Calculated properties

LDA predicts that digallium pentatelluride (#87) has a theoretical band-gap energy of 0.67 eV. Measurements on Ga2Te5 (I4/m) find a smallest direct gap of 1.36 eV (film, optical absorption corrected for scattering).
HSE06 gives NbAu4 (I4/mmm) a theoretical band-gap energy of 0.00 eV.
HISS predicts that the germanium telluride(100) surface (#83) (t_film = 11.1 Å) has a theoretical band-gap energy of 0.80 eV. Experimentally, bulk GeTe (distorted rock salt, R3m) has a band gap of 0.6 eV.
rVV10 predicts that Pb2Sn2SeS2Te (Amm2) (remark: doubtful: the gap is so narrow that the bands may be crossed or inverted) has a theoretical band-gap energy of 0.10 eV.
HSEsol predicts that ordered MgSe0.75S0.25 (#160) has a theoretical band-gap energy of 3.61 eV.
HSE06 gives the SrAuBi2(100) surface (#129) (t_film = 7.1 Å) a theoretical band-gap energy of 0.00 eV.
LDA gives ScFeRuCP (Cmc21) a theoretical band-gap energy of 0.00 eV.
M11 gives CdSnBeSe3 (#11) a theoretical band-gap energy of 4.47 eV.
HSEsol+SOC predicts that a (100) film of CaZn2AlSi (about 12 Å thick ({100} on the underlying tetragonal axes), with Li for the outermost Ca) has a theoretical band-gap energy of 0.00 eV.
HSE06 gives the V5Ru6Zn(010) surface (#65) (t_film = 18.9 Å) a theoretical band-gap energy of 0.00 eV.
HSE06 predicts that the ordered In0.5Ga1.5NSb(11-20) surface (#160) (t_film = 3.8 Å) has a theoretical band-gap energy of 2.09 eV.
r²SCAN+D3(BJ) gives the Nb3W4Mo4(110) surface (#12) (t_film = 8.9 Å) a theoretical band-gap energy of 0.00 eV.